crystal; space group; measured; theory; calculated band gap [eV]
CrNi3O12S2; P-1; -; HSE06; 3.30
La2OS2; R-3m; -; G0W0 with spin-orbit coupling; 4.37
cubic perovskite KO3Pa; -; -; HSE06; 5.02
Ca3O6Te; R-3; -; PBEsol; 3.09
Li2HgCl4; Cmmm; -; DD-r2SCANH with spin-orbit coupling; 4.98
SSeW; C2/m; SSeW (P3m1): optical gap = 1.89 eV (film, 1 layer, 4 K, reflectance contrast and photoluminescence); HSE06; 1.51
Ge3Nb8SiTe16; P-1; -; HSE06; 0.23
BrLaO; I4/mmm; BrLaO (P4/nmm): band gap = 5.35 eV (powder, diffuse reflectance); HSE06; 5.67
Cu3LiSe4Si; Pnma; -; r2SCAN; 0.94
EuGaGeRh; Pnma; -; r2SCAN; 0.00
chalcopyrite BeN2Si; -; -; GW (G0W0@r2SCAN); 5.72
B2O6PdSi; I-42d; -; evGW0; 5.23
CeCo15CuS32Zn7; R3m; -; r2SCAN; 0.69
GeSr4Te2; Cc; -; HSE06; 1.25
HfOSe; P4/nmm; -; HSE06; 1.68
BiClS13Ti6; R-3; -; HSE06+D3; 0.36
Cd11Zn12BO23N; R3; -; B3LYP; 1.71
Hf3AlN; Cmcm; -; r2SCAN; 0.00
Cs4Li2SiAs2Te2; P2/c; -; HSE06; 1.89
Ga2Mg17Se24Zn5; Pm; -; HSEsol; 0.81
AlLiS2; I-42d; -; r2SCAN; 4.03
HgSe; Pmma; HgSe (F-43m): band gap = 0.0 eV (zero-gap material); r2SCAN+rVV10; 0.00
Bi2(SO4)3; C2/c; -; HSE06; 6.02
AgAlS6Te2Zn6; Pmn2_1; -; r2SCAN; 2.19